Calculated properties

| Crystal | Space group | Case | experiment | Theory | Remark | Result |
|---|---|---|---|---|---|---|
| bcc vanadium metal | - | pressurized to 2.5 GPa | V (Im-3m) at ambient pressure: volume = 13.86 Å³/atom (diffraction) | DFT (PBE) | - | mean atomic volume 13.3 Å^3/atom |
| orthorhombic TaScGe4 | F222 | - | - | DFT (PBE) | - | density of states N(E) averaged over approximately EF ± 0.2 eV 0.352 states/eV per atom |
| monoclinic SiGe5N8 | Pm | - | - | DFT-LDA | - | direction-averaged hole mass mh (harmonic mean) 1.326 m_e |
| rhombohedral silver(I) nitrate | R-3c | - | - | DFT-LDA | - | Hill shear modulus 11.35 GPa; Young's modulus (Voigt–Reuss–Hill average) 32.08 GPa; elastic constant C11 96.69 GPa; elastic constant C12 68.83 GPa; elastic constant C13 54.57 GPa |
| tetragonal ZnCdS2 | P-4m2 | - | - | DFT (PBE) | without LO-TO splitting | highest optical phonon frequency at Γ 291 1/cm |
| orthorhombic zirconium orthogermanate | Cmmm | - | - | GW (G0W0@PBE) | - | calculated minimum direct band gap 2.800 eV |
| monoclinic GeSi2O6 | C2 | uniaxial strain ∥ [001]: +1.6% | - | MACE-MPA-0 (machine-learned potential) | - | mean atomic volume 13.7 Å^3/atom |
| trigonal NbTaN2 | P3m1 | ε = +2% along [11-20], all other strain components zero | - | rSCAN | - | density of states N(E) averaged over approximately EF ± 0.4 eV 0.174 states/eV per atom; strain-induced change in total energy 7.973 meV atom⁻¹; uniaxial stress σ (positive in tension) 12.21 GPa |
| tetragonal AIS | I-42d | fixed AgInSe2 cell | - | MACE-MPA-0+D3(BJ) (machine-learned potential) | without LO-TO splitting | highest optical phonon frequency at Γ 280 1/cm |
| monoclinic GeSi3O8 | C2 | (001)-plane biaxial strain: -2.25% | - | DFT (PBE) | - | calculated bandgap 4.71 eV |
| GaCrS2I2 | - | 2D form | - | RPBE | doubtful | E_vac − E_CBM 5.21 eV |
| tetragonal AlInP2 | P-4m2 | uniaxial strain ∥ [001]: +0.5% | - | DFT (PBEsol) | - | lattice parameter a 4.001 Å; lattice parameter c 5.693 Å; calculated density 3.712 g/cm³; mean NN distance 2.422 Å; shortest center-to-vertex distance in the Al coordination polyhedron 2.386 Å; first-shell Al bond distance (max.) 2.386 Å |
| Al3V3N8 | R-3m | - | - | PET-MAD-S 1.6+D3(BJ) (machine-learned potential) | - | formation energy from the elements -1.04 eV atom⁻¹ |
| wurtzite GaP | P63mc | +2% biaxial strain in the (10-10) plane, other dimensions held | - | DFT (PBEsol) | - | mean NN distance 2.371 Å; shortest center-to-vertex distance in the Ga coordination polyhedron 2.371 Å; first-shell Ga bond distance (max.) 2.402 Å |
| Co6InO8 | I4/mmm | - | - | DFT (r2SCAN) | - | highest spin moment of any atom 2.580 Bohr magnetons |
| FeMnPtNi | Pmmm | +3% biaxial strain in the (001) plane | - | DFT (PBEsol) | - | lattice parameter a 3.748 Å; lattice constant b 3.771 Å; lattice parameter c 3.566 Å; calculated density 12.01 g/cm³; mean NN distance 2.587 Å; shortest center-to-vertex distance in the Ni coordination polyhedron 2.587 Å |
| hexagonal InNi4Ag | P-6m2 | - | - | DFT (PBEsol) | - | formation energy from the elements 0.15 eV atom⁻¹ |
| metacinnabar (mercuric sulfide) | - | - | HgS (cinnabar, P3121): longitudinal speed of sound = 2.4 km/s, transverse speed of sound = 1.27 km/s; HgS (phase not stated): Debye temperature = 152 K (calorimetric, extrapolated to 0 K) | PET-OMat-S+D3(BJ) (machine-learned potential) | - | longitudinal sound speed in the polycrystalline material 3.250 km s⁻¹; polycrystalline transverse sound velocity 1.505 km s⁻¹; θD from the mean sound velocity 170.5 K |
| hexagonal magnesium selenide | P63mc | - | - | DFT (PBE) | - | mean atomic volume 26.9 Å^3/atom |
| W2GeSi3 | Amm2 | +2% uniaxial strain along [100] | - | DFT (PBE) | - | first-shell W bond distance (max.) 2.711 Å; mean transverse strain ε_trans -0.269 % |
| ScAu2 | Fd-3m | - | - | DFT (PBEsol) | - | lowest zone-centre optic mode frequency (negative when imaginary) -53.42 1/cm |
| Ge4SSe7 | C2 | +0.5% biaxial strain in the (010) plane | - | PBE+D3(BJ) | - | direction-averaged hole mass mh (harmonic mean) 0.504 m_e |
| orthorhombic V2ZrHfSi4 | Pmm2 | pressurized to 10 GPa | - | DFT (r2SCAN) | - | first-shell Si bond distance (max.) 2.954 Å; volume change -5.914 % |
| monoclinic Sn4InCuAu2 | P2/m | - | - | PET-OMat-S (machine-learned potential) | - | compression modulus 52 GPa |
| orthorhombic CoIrRuNb | Pmmm | - | - | DFT (PBEsol) | - | calculated bandgap 0.00 eV |
| trigonal Cd2BaSb2 | P-3m1 | fixed BaCd2As2 cell | - | PET-OMAD-S (machine-learned potential) | - | elastic constant C11 113.1 GPa; elastic constant C12 71.18 GPa; elastic constant C13 70.18 GPa; elastic constant C33 87.95 GPa; elastic constant C44 -3.53 GPa |
| triclinic Cd3ZnS3Se | P1 | 46% unlike-species pairs, P1 ordering | - | DFT (PBEsol) | - | total-energy difference E − E(ordered Cm) -1.000 meV atom⁻¹ |
| cubic barium tin oxide | Pm-3m | (111)-plane biaxial strain: -1.5% | unstrained BaSnO3 (cubic perovskite, Pm-3m): smallest direct gap = 3.57 eV (single crystal, 300 K, STEM-EELS) | DFT (PBEsol) | - | calculated minimum direct band gap 1.396 eV |
| monoclinic Al3GaY2N6 | Cm | - | - | mBJ | - | calculated minimum direct band gap 3.791 eV |
| rhombohedral HgMgSe2 | R3m | (10-10)-plane biaxial strain: -1% | - | PET-OMat-S (machine-learned potential) | - | strain-induced change in total energy 1.081 meV atom⁻¹; mean biaxial stress (tension positive) -0.615 GPa |
| tetragonal NbAlSr3O7 | I4mm | (001)-plane biaxial strain: +0.5% | - | HSE06@PBE | - | calculated bandgap 2.19 eV |
| antifluorite dilithium selenide | - | +1.5% equibiaxial strain in (110), other strain components zero | - | hybrid DFT (HSE06) | - | calculated minimum direct band gap 4.124 eV |